Within GGA-PBE, cubic HfO2 (Fm-3m) (at p = 9 GPa) is found to have an electron effective mass m* of 0.83 m_e. Within PBE+D3(BJ), monoclinic V2SbAsS6 (Cm) (at the lattice parameters of V2PAsS6) is found to have a total magnetic moment per atom of 0.40 μ_B/atom. tetragonal Re2HgGa (P4/mmm) was studied in r²SCAN, where its N(E) within ~0.2 eV of E_F equals 0.899 states/eV per atom and its mean carrier speed at the Fermi energy equals 4.698 10⁵ m/s. tetragonal V5B2Si (I4/mcm) (uniaxially strained by +2.4% along [100]) was studied in GGA-PBEsol, where its theoretical electronic band gap equals 0.00 eV. Within PW91, tetragonal SrPbHf2O6 (P4/mmm) is found to have an E_f of -3.07 eV/atom. Within GGA-PBEsol, tetragonal V2AsPO8 (I-4) is found to have an E_f of -1.80 eV/atom. Experimentally, ScFe2 (P63/mmc) has a net moment of 0.773 μB/atom (at 4 K, from magnetisation isotherms, on a powder). Within GGA-PBEsol, C14 ScFe2 (moments aligned ferromagnetically) is found to have a total magnetic moment per atom of 0.81 μ_B/atom. Within GGA-PBEsol, Ir2Co5Ni (C2/m) is found to have a N(E) within ~0.2 eV of E_F of 1.268 states/eV per atom, a spin polarisation of the electronic states near the Fermi level of -29.32 % and a maximum local spin moment of 1.760 μ_B. Within GGA-PBE, rhombohedral In3Ga4Sb7 (R3m) (remark: doubtful: it includes the strain energy of another functional's geometry) is found to have an E_f of -0.11 eV/atom. AlIn2GaO6 (R3) was studied in SevenNet-l3i5 (machine-learned potential), where its single-crystal elastic constant C44 equals 68.18 GPa, its Hill-averaged Poisson ratio equals 0.293, its v_L (polycrystal) equals 6.464 km s⁻¹, its isotropic aggregate V_S equals 3.497 km s⁻¹ and its elastic Debye temperature θ_D equals 522.0 K. Within LDA, rock-salt ScN (Fm-3m) is found to have a N(E) within ~0.2 eV of E_F of 0.031 states/eV per atom, a Hill shear modulus of 172.2 GPa, a Hill-averaged Young's modulus of 409.9 GPa, a single-crystal elastic constant C11 of 445.9 GPa, a single-crystal elastic constant C12 of 108.0 GPa and a single-crystal elastic constant C44 of 174.4 GPa. orthorhombic BaSrTi2O6 (Amm2) was studied in revPBE, where its E_f equals -3.11 eV/atom. Within HSE06, rhombohedral PbSiAs2 (R3m) is found to have a theoretical direct band gap of 0.763 eV. Within GGA-PBEsol, trigonal TiSiC2 (P3m1) (uniaxially strained by -2.4% along [11-20]) is found to have an average volume per atom of 11.5 A^3/atom. Within r²SCAN, orthorhombic FePdB2 (Amm2) is found to have a N(E) within ~0.2 eV of E_F of 0.384 states/eV per atom, a mean carrier speed at the Fermi energy of 3.568 10⁵ m/s, a spin polarisation of the electronic states near the Fermi level of -37.74 % and a maximum local spin moment of 2.026 μ_B. Within SevenNet-l3i5 (machine-learned potential), PtCdPb (P-43m) is found to have an E_f of -0.21 eV/atom. Within PET-OMAD-S (machine-learned potential), hexagonal TiTaSi2 (P-6m2) is found to have a Hill shear modulus of 72.51 GPa, a Hill-averaged Young's modulus of 189.3 GPa, a Hill-averaged Poisson ratio of 0.305, a v_L (polycrystal) of 5.749 km s⁻¹, an isotropic aggregate V_S of 3.044 km s⁻¹ and an elastic Debye temperature θ_D of 409.7 K. rhombohedral ZrVWC2 (R3m) (biaxially strained by +1.2% in the (0001) plane) was studied in vdW-DF-cx, where its theoretical electronic band gap equals 0.00 eV. rhombohedral CdCuSn2O6 (R3) was studied in GGA-PBEsol, where its N(E) within ~0.2 eV of E_F equals 0.343 states/eV per atom, its spin polarisation of the electronic states near the Fermi level equals -99.76 % and its maximum local spin moment equals 0.620 μ_B. A 2D slab of Sn4SSeTe2 was studied in HSE06, where its theoretical direct band gap equals 1.096 eV. Within SCAN, SrPbTi2O6 (P4/mmm) (on the lattice of SrPbHf2O6) is found to have a theoretical direct band gap of 2.029 eV. Within LDA, orthorhombic MnTiS2Br2 (Pmm2) is found to have an E_f of -1.26 eV/atom. Within optB88-vdW, a 2D slab of Bi5SbTe9 is found to have a hole effective mass m_h* harmonically averaged over directions of 0.534 m_e. trigonal Mg2ZnO3 (P-3m1) (uniaxially strained by -3.6% along [0001]) was studied in r²SCAN, where its softest optical mode frequency at q = 0 (negative if unstable) equals 157.7 cm⁻¹, its relative permittivity ε_r (electronic contribution, averaged over directions) equals 3.442, its n_∞ (orientational average) equals 1.855 and its optical anisotropy Δn (n_e − n_o) equals -0.041.